Computed values

formula	space group	experiment	theory	remark	result
CMnPd	R3m	-	r2SCAN	-	largest atomic moment 2.22 μB; magnetisation 0.00 T; size of the spin polarisation at Fermi level 0.0 %
Cr8Fe3S16	P-4m2	-	r2SCAN	-	largest atomic moment 3.49 μB; magnetisation 0.24 T; lead of parallel spins over the best other order -114 meV per magnetic atom
Cs4CuO4	C2/m	-	PBE	-	largest atomic moment 0.22 μB; magnetisation 0.05 T; lead of parallel spins over the best other order 0.0 meV per magnetic atom
LiFeNbO4	Cm	-	r²SCAN+U	-	largest atomic moment 3.39 μB; magnetisation 0.00 T; lead of parallel spins over the best other order -35 meV per magnetic atom
MnO4Pt	Fdd2	-	r²SCAN+U	-	largest atomic moment 2.64 μB; magnetisation 0.00 T; lead of parallel spins over the best other order -1 meV per magnetic atom
F7GdHf	P21	-	r2SCAN	-	largest atomic moment 6.85 μB; magnetisation 0.00 T; lead of parallel spins over the best other order 0.0 meV per magnetic atom
BaNdMn2O5	P4/mmm	-	r2SCAN	4f moments left out	largest atomic moment 3.54 μB; magnetisation 0.00 T; size of the spin polarisation at Fermi level 0.0 %; lead of parallel spins over the best other order -135 meV per magnetic atom
monoclinic O3V2	-	ordered moment 1.2 μB (monoclinic, for V, antiferromagnetic phase)	r²SCAN+U	-	largest atomic moment 1.46 μB; magnetisation 0.00 T
Cl4Na2Ni	Cmmm	-	r²SCAN+U	-	largest atomic moment 1.70 μB; magnetisation 0.00 T; lead of parallel spins over the best other order -1 meV per magnetic atom
AlMnPt2	Fm-3m	-	r2SCAN	the magnetic order is undecided	largest atomic moment 4.03 μB; magnetisation 0.00 T; size of the spin polarisation at Fermi level 0.0 %; lead of parallel spins over the best other order -3 meV per magnetic atom
MoO5V	P4/nmm	MoO5V (P4/n): ordered moment 0.41 μB (for V, 2 K, neutron powder diffraction)	r²SCAN+U	-	largest atomic moment 0.66 μB; magnetisation 0.00 T; lead of parallel spins over the best other order -23 meV per magnetic atom
MnO4V	P-1	-	r²SCAN+U	-	largest atomic moment 3.28 μB; magnetisation 0.00 T; lead of parallel spins over the best other order -26 meV per magnetic atom